Calculated properties

r2SCAN0 gives rhombohedral perovskite PrAlO$_{3}$ an ε$_{∞}$ of 3.93.
DFT-r2SCAN gives scheelite-type CaMoO4 (space group I41/a) an ε$_{∞}$ of 3.74.
r2SCAN with independent particles and HSE06's gap gives γ-CuBr (structure relaxed at the r²SCAN level) an ε$_{∞}$ of 4.46. Experiment gives it an electronic permittivity of 4.4 (optical dielectric constant).
r2SCAN with independent particles and HSE06's gap gives Bi2O2Se (space group I4/mmm) (on the r2SCAN structure) an ε$_{∞}$ of 10.2. When Bi2O2Se (I4/mmm) is measured, the electronic permittivity is 13.3 (single crystal, in the basal plane, infrared reflectivity fit).
PBE0 gives rutile MgF2 (space group P42/mnm) an ε$_{∞}$ of 1.91. When it is measured, the electronic permittivity is 1.9 (rutile).
revPBE+D3 gives langasite-type Sr$_{3}$Ga$_{3}$TaSi$_{2}$O$_{14}$ an ε$_{∞}$ of 3.42.
r2SCAN+D3 gives perovskite KTaO$_{3}$ an ε$_{∞}$ of 4.90. Experiment gives it an electronic permittivity of 4.592.
RPBE gives Bi2Mo3O12 (space group P21/c) (remark: it relaxed far from the starting structure) an ε$_{∞}$ of 3.71.
DFT-HSE06 gives inverse spinel CuFe2O4 (space group Imma) (on the r2SCAN+D4 structure) (remark: on the structure from r²SCAN+D4) an ε$_{∞}$ of 5.46.
RPBE gives zabuyelite (Li$_{2}$CO$_{3}$) an ε$_{∞}$ of 2.30.
PBE+D3 gives BiTeI (space group P3m1, #156) an ε$_{∞}$ of 12.9. In experiments on BiTeI (P3m1), the electronic permittivity is 19 (in the basal plane).
DFT-r2SCAN gives BiNbO$_{4}$ (bismuth niobium oxide) (space group Pnna, #52) an ε$_{∞}$ of 5.54.